mullite-type Al4Bi2O9, biaxially strained by -1.5% in the (001) plane
functional: PET-OMat-S+D3(BJ) (machine-learned potential)
mean atomic volume: 11.7 Å³/atom
expt.: unstrained Al4Bi2O9 (Pbam): volume = 11.91 Å³/atom (300 K, diffraction)

Mn3GaN in Pm-3m
functional: GGA-PBEsol
total magnetic moment per atom: 0.60 μB/atom

hcp Pb in P63/mmc, No. 194
functional: r²SCAN
mean atomic volume: 31.0 Å³/atom
expt.: volume = 29.31 Å³/atom (diffraction)

FeCo in R-3m, No. 166
functional: GGA-PBEsol
mean Fermi velocity ⟨v_F⟩: 2.719 10⁵ m/s
largest single-site spin moment (m_max): 2.364 μB
expt.: FeCo (Pm-3m): ordered moment = 2.9 μB (for Fe)

α-Sc, biaxially strained by +1.5% in the (10-10) plane
functional: MACE-MPA-0 (machine-learned potential)
wavenumber of the lowest-lying optical phonon at the Brillouin zone centre (negative if imaginary): 131.8 cm⁻¹

NaCl-type NaI, uniaxially strained by -3% along [111]
functional: PBE+D3
m_e*: 0.27 m0

Li2AgBi in F-43m, +1% uniaxial strain along [001]
functional: r²SCAN
density of states within about 0.2 eV of the Fermi energy: 0.020 states/eV per atom
strain energy: 0.052 meV atom⁻¹
uniaxial normal stress (compression negative): 0.109 GPa

AlYO3 in R32, No. 155, uniaxially strained by -1.2% along [1-100]
functional: GGA-PBEsol
strain energy: 1.164 meV atom⁻¹
uniaxial normal stress (compression negative): -2.779 GPa

WTi in Pm-3m, No. 221, uniaxially strained by +2.4% along [111]
functional: GGA-PBEsol
remark: without LO-TO splitting
highest phonon wavenumber at q = 0 (without LO–TO splitting): 243 cm⁻¹

LaPd2As2 in I4/mmm, +2% biaxial strain in the (001) plane
functional: DFT-LDA
wavenumber of the lowest-lying optical phonon at the Brillouin zone centre (negative if imaginary): -27.06 cm⁻¹

CdK2F2Cl2 in I4/mmm, No. 139
functional: PET-MAD-S 1.6 (machine-learned potential)
ΔE_f: -2.23 eV per atom

Cd7S3Se2Te2 in Imm2, -0.5% biaxial strain in the (010) plane
functional: SevenNet-l3i5 (machine-learned potential)
strain energy: 0.308 meV atom⁻¹
mean in-plane stress σ_∥ (positive = tensile): -0.332 GPa

NbZr2HfN4 in Cmmm, No. 65
functional: GGA-PBEsol
distance from Nb to its farthest first-shell neighbor: 2.280 angstrom

InSbTe3 in R3m, No. 160, uniaxially strained by +1% along [11-20]
functional: PBE+D3(BJ)
remark: doubtful
density of states within about 0.2 eV of the Fermi energy: 0.170 states/eV per atom

CuMg4O5 in I4/m, No. 87
functional: GGA-PBE
remark: doubtful
spin polarization near the Fermi level: -92.92 %

cubic Na3SbSe4 in I-43m, No. 217, biaxially strained by +1.2% in the (001) plane
functional: PBE+D3(BJ)
calculated E_gap: 0.86 eV

B2Al2P3As in Amm2, No. 38
functional: PET-OMAD-S+D3(BJ) (machine-learned potential)
bulk elastic modulus: 111 GPa

Hg3SeTe2 in P-3m1
functional: DFT-LDA
remark: doubtful
density of states within about 0.2 eV of the Fermi energy: 0.489 states/eV per atom

Zn2HgTe3 in P63mc, No. 186
functional: GGA-PBE
mean atomic volume: 32.2 Å³/atom

A15 Ti3Ir in Pm-3n, -2.4% uniaxial strain along [111], other dimensions held
functional: GGA-PBE
remark: without LO-TO splitting
highest phonon wavenumber at q = 0 (without LO–TO splitting): 331 cm⁻¹

ordered NbMoGe1.5Si2.5 in Amm2, No. 38
functional: revTPSS
remark: doubtful: it includes the strain energy of another functional's geometry
ΔE_f: -0.52 eV per atom

NiFe in R-3m, No. 166
functional: r²SCAN
calculated E_gap: 0.00 eV

PbSi2N4 in I-42d, No. 122
functional: GFN1-xTB (tight binding)
calculated smallest direct gap: 1.502 eV

HgCl in Fm-3m, No. 225
functional: r2SCAN+D3(BJ)
density of states within about 0.2 eV of the Fermi energy: 0.562 states/eV per atom
mean Fermi velocity ⟨v_F⟩: 6.079 10⁵ m/s
ΔE relative to I4/mmm: 379.1 meV atom⁻¹